First-principles data

We ran r2SCAN on intermetallic Y3Cu4Al7 (space group C2/m) and found that its minimum copper–aluminum bond distance d_min is 2.47 Å, its closest Cu–Cu contact distance is 2.51 Å, its closest Al–Al contact distance is 2.60 Å and its minimum yttrium–aluminum bond distance d_min is 3.03 Å.
When rhodium tantalum oxide (RhTaO4) (space group P2/c) is calculated with r2SCAN, the minimum tantalum–oxygen bond distance d_min is 1.93 Å and the minimum rhodium–oxygen bond distance d_min is 2.01 Å.
Experimentally, InSb (F-43m) has a volume of 33.85 Å³/atom (diffraction). We ran r2SCAN+rVV10 on InSb-IV (space group Cmcm) and found that its volume is 27.9 A^3/atom.
When orthorhombic Bi2SiO5 (space group Cmc21) is calculated with r2SCAN, the O 2p PDOS per atom integrated over occupied states is 5.1 and the centroid of the occupied O 2p PDOS (E_VBM = 0) is -2.73 eV.
We ran HSE06 on thallium copper chromium fluoride (Tl3Cu2CrF9) (space group C2/m) and found that its calculated band gap is 0.00 eV.
When La4GeAs2Se (space group P2/m) is calculated with r2SCAN+rVV10, the Drude plasma frequency is 1.54 eV, the vF,rms is 4.65 ×10⁵ m/s, the ρ·λ is 100 ×10⁻¹⁶ Ω m², the ħω_p,min is 1.31 eV, the ħω_p (max) is 1.71 eV and the resistivity–mean free path product along the best axis is 78.2 ×10⁻¹⁶ Ω m².
When C14H26AuF6N10Ni2O4P (space group P-1) is calculated with r2SCAN+rVV10, the Pugh's ratio B/G is 2.40, the longitudinal speed of sound is 3.53 km s⁻¹, the transverse sound velocity is 1.83 km s⁻¹, the vm is 2.04 km s⁻¹, the Debye temperature (ΘD) is 280 K and the theoretical minimum κL is 0.85 W/mK.
When magnesium scandium aluminum sulfide (MgScAlS4) (space group Imma) is calculated with r2SCAN, the me* is 0.47 m_e.
We ran r2SCAN+rVV10 on rubidium platinum neptunium sulfide (Rb2Pt3NpS6) (space group Fmmm) and found that its energy above hull (E_hull) is 0.0 meV per atom, its E_coh is 4.76 eV per atom, its D_calc is 6.73 g/cm^3 and its E_form (SOC) is -1.129 eV per atom.
We ran r2SCAN on magnesium palladium aluminum silicide (Mg3PdAl3Si2) (space group P-62m) (remark: metallic, and in good metals electrons carry most of the heat) and found that its Pugh's ratio B/G is 1.82, its longitudinal speed of sound is 6.74 km s⁻¹, its transverse sound velocity is 3.79 km s⁻¹, its vm is 4.22 km s⁻¹, its Debye temperature (ΘD) is 487 K and its theoretical minimum κL is 1.2 W/mK.
When GeVTe3 (space group R-3) is calculated with r2SCAN+rVV10, the modulus of the vanadium nuclear quadrupole coupling e²Qq/h is 5.81 MHz, the highest NQR transition frequency for V is 1.15 MHz, the electric field gradient Vzz at Te is 42.9 ×10²¹ V/m² and the tellurium electric field gradient (EFG) asymmetry parameter is 0.19.
When ZrWMn (space group Imma) is calculated with r2SCAN, the enthalpy of formation is -0.08 eV per atom.